Calculated properties

- ScHfCo6B4 in P6/mmm: DFT (r2SCAN) computed energy gap 0.00 eV
- tetragonal Tl2MgBr4 in I4/mmm: r²SCAN+rVV10 computed energy gap 3.43 eV
- monoclinic gallium tantalate in Pc: hybrid DFT (HSE06) computed energy gap 4.89 eV [observed: GaTaO4 (P2/c): band gap = 4.61 eV (powder, diffuse reflectance)]
- MnSeO3 in Cc: r²SCAN+U computed energy gap 3.44 eV
- tetragonal Tl5Se2Br in I4/mcm: hybrid DFT (HSE06) computed energy gap 0.52 eV
- wurtzite-kesterite copper zinc silicon sulfide, no spin: r²SCANh computed energy gap 2.93 eV [observed: Cu2ZnSiS4 (phase not stated): optical gap = 3.25 eV (300 K, unpolarized, absorption)]
- Li2BeOF2 in R3m: PBE0 computed energy gap 10.28 eV
- orthorhombic TiB4 in Immm: DFT (PBE) computed energy gap 0.00 eV
- chalcopyrite cadmium germanium arsenide: hybrid DFT (HSE06) computed energy gap 0.44 eV [observed: band gap = 0.57 eV]
- orthorhombic nickel orthosilicate in Cmmm: r²SCAN+U computed energy gap 3.63 eV
- orthorhombic ZrGeTe4 in Cmc21: DFT (r2SCAN) computed energy gap 0.59 eV [observed: band gap = 0.5 eV (photoresponse onset)]
- orthorhombic KCuScSe3 in Cmcm: hybrid DFT (HSE06) computed energy gap 0.00 eV